Calculations on a (010) thin film of ordered Sr₀.₅Ca₀.₅H₂ (film thickness ~14 Å, plane indexed on the ordered lattice, Br replacing the outermost H atoms) with LDA yield an E_vac − E_CBM of 3.1 eV. Calculations on the (1 1 0) KInS₂ surface (I-42d) (10.1 Å thin film) with HSE06@PBE yield a calculated bandgap of 3.2 eV. Calculations on the (11-20) Mn₂BiAs surface (P-6m2) (7.6 Å thin film) with PBEsol yield a calculated bandgap of 0.0 eV. With PET-OMAD-S (machine-learned potential), we obtain for cadmium at the aluminum position (next to 6 Al and 6 Nb) in TiNbAlC (P-6m2) (1/8 substitution) an energy of substitution of 1.1 eV. Calculations on tantalum at the vanadium position in half-Heusler VCoSb (1/8 substitution) with PBEsol yield an energy of substitution of -0.1 eV. With PBE, we obtain for selenium at the nitrogen position (site 2 of 2) in Hf₅C₂N₃ (C2/m) (1/9 substitution) an a-axis lattice constant of 5.695 angstrom, a lattice constant b of 3.286 angstrom, a c lattice constant of 13.56 angstrom, a mean dopant-site bond length (CN = 6) of 2.565 angstrom and a per-atom volume change ΔV/V0 of 4.405 %. With PBEsol, we obtain for a neutral arsenic-site vacancy (site 2 of 2) in ordered AlP₀.₄As₀.₆ (Imm2) (30-atom supercell, referenced to the pure elements) an energy of formation of 3.9 eV. With PBE, we obtain for the (1 1 0) zinc-blende ZnS surface (11.6 Å thin film) an E_vac − E_CBM of 3.8 eV. When it is measured, the electron affinity is 3.8 eV ((110) face, photoemission ionisation energy minus band gap). Calculations on the (0 0 1) anticotunnite Na₂S surface (12.5 Å thin film) with PBEsol yield a valence band maximum below the vacuum level of 3.9 eV. Calculations on CuPt-type GaAs₀.₅Sb₀.₅ with PET-MAD-S 1.6 (machine-learned potential) yield a formation energy of -0.3 eV per atom. Calculations on the (11-20) surface of InGaPAs (P3m1) (6.1 Å film) with PBE yield a valence band maximum below the vacuum level of 5.3 eV. With RPBE, we obtain for a sheet of Mo2TeS3 a calculated bandgap of 1.5 eV. With PBE, we obtain for scandium at the titanium position in TiNbSiGe (Cm) (1/8 substitution) an energy of substitution of 0.0 eV. Calculations on ordered Ba₀.₅Ca₀.₅Mg₄Y (P3m1) with revPBE yield a density of states within about 0.4 eV of the Fermi energy of 0.875 states/eV per atom. With MACE-MPA-0 (machine-learned potential), we obtain for GeSc₂Te₃S (Imm2) a cell volume per atom of 28 Å³ per atom. Calculations on scandium at the hafnium position in HfTi₂C₃ (P-3m1) (1/4 substitution) with PBE yield a density of states within about 0.4 eV of the Fermi energy of 0.176 states/eV per atom. Calculations on the (1 1 0) half-Heusler YPtSb surface (9.2 Å thin film) with PBEsol yield a work function φ of 3.6 eV. With PBEsol, we obtain for the (11-20) surface of CdHgS2 (P3m1) (6.2 Å film) a surface formation energy of 0.3 J m-2. Calculations on Ge₂BiSbTe₂Se₃ (Cm) with MACE-MPA-0 (machine-learned potential) yield a formation energy of -0.2 eV per atom. With PBEsol, we obtain for zinc at the indium position in InAl₅N₆ (P3m1) (1/4 substitution) a calculated max. energy gap near EF of 1.655 eV and a calculated HOMO-LUMO gap of 0.000 eV. With PBE+D3(BJ), we obtain for a two-dimensional (2D) nanosheet of BiSbSe₃ (R3m) (N = 3 layers) a calculated bandgap of 0.3 eV. Calculations on a two-dimensional (2D) nanosheet of MnS₂ (P-1) (number of layers: 1) with PBE+D3(BJ) yield a harmonic average of the effective mass of holes over crystal directions of 1.851 m_e. With r²SCAN+rVV10, we obtain for Se₇S (I4/mmm) a calculated bandgap of 0.0 eV. Calculations on the (1 1 1) vacancy-ordered double perovskite Rb₂PdCl₆ surface (5.7 Å thin film) with vdW-DF yield an E_vac − E_CBM of 5.1 eV. Calculations on a neutral Se-on-In antisite in chalcopyrite CuInSe2 (I-42d) (32-atom cell) with PBE (remark: doubtful: the moment doesn't fit the electron count, so bands are partly filled on this k-mesh) yield a total magnetic moment per cell of 0.774 Bohr magnetons and a maximum spin magnetic moment on a single atom of 0.107 Bohr magnetons. With PBE+D3(BJ), we obtain for a two-dimensional (2D) nanosheet of SnSSe (C2/m) (number of layers: 1) a mean distance to the closest neighbouring atom of 2.631 angstrom, a vertical distance between the top and bottom atoms of 3.261 angstrom, an a-axis lattice constant of 3.742 angstrom and a lattice constant b of 6.464 angstrom. Calculations on the (0 1 0) PtNiSi₂ surface (Pmc2₁) (11.6 Å thin film) with LDA yield a work function φ of 4.8 eV. Calculations on ordered Hf₀.₅Zr₀.₅B₂ (Immm) with PET-MAD-S 1.6 (machine-learned potential) yield an isotropic shear modulus μ (Hill approximation) of 202.3 GPa, an E_Hill of 449.1 GPa, a highest phonon frequency at q = 0 for the cell used in the calculation of 706.8 1/cm, an alloy formation enthalpy from the P6/mmm parent compounds HfB₂ and ZrB₂ of -1.502 meV per atom, a Poisson's ratio νH in the Hill approximation of 0.110 and a longitudinal acoustic velocity (polycrystalline average) of 7.312 km s⁻¹. Experiment gives Hf0.5Zr0.5B2 (alloy, P6/mmm) a Young's modulus of 528.2 GPa (98% dense, micro-indentation). Calculations on a two-dimensional (2D) nanosheet of MoSeTe (R3m) (N = 2 layers) with rVV10 (remark: doubtful) yield an E_vac − E_CBM of 4.9 eV. With PBEsol, we obtain for the (1 0 0) alpha-TiPt surface (4.6 Å thin film) a work function φ of 4.6 eV. With PBE, we obtain for a neutral lithium-on-niobium antisite defect in ordered LiTa₀.₅Nb₀.₅O₃ (R3) (supercell size: 40 atoms) a mean outward NN displacement Δr around the defect of 0.218 angstrom and a largest atomic shift in the host crystal of 0.396 angstrom. Calculations on phosphorus at the selenium position (next to 3 Mo) in TaMoS₂Se₂ (P3m1) (1/8 substitution) with rVV10 yield a density of states within about 0.4 eV of the Fermi energy of 0.473 states/eV per atom.